Formula; Space group; System; measured; Functional; ħω_p (Drude) [eV]
Mn-Co-Ga compound Mn2CoGa; Imm2, #44; -; -; r2SCAN, from the optical spectrum; 2.22
Ba6Sb3O2; I4/mmm, #139; -; -; r2SCAN, from the optical spectrum; 1.56
hafnium selenide Hf2Se; Pnnm, #58; wavelength: 633, thickness: 10; -; r2SCAN+rVV10, from the optical spectrum; 2.72
praseodymium neodymium silicide Pr2NdSi2; P4/mbm, #127; -; -; r2SCAN, from the optical spectrum; 2.34
yttrium bismuth selenide Y5Bi4Se; I4/m, #87; -; -; r2SCAN+rVV10, from the optical spectrum; 3.10
ordered FeGa0.2Al0.8; P4/mmm, #123; -; -; r2SCAN, from the optical spectrum; 2.06
AuBe5-type HfNi5; -; -; -; r2SCAN, from the optical spectrum; 2.86
V3Si; P42/n; -; V3Si (Pm-3n): plasma energy = 3.4 eV (Drude fit to optical constants); r2SCAN, from the optical spectrum; 1.32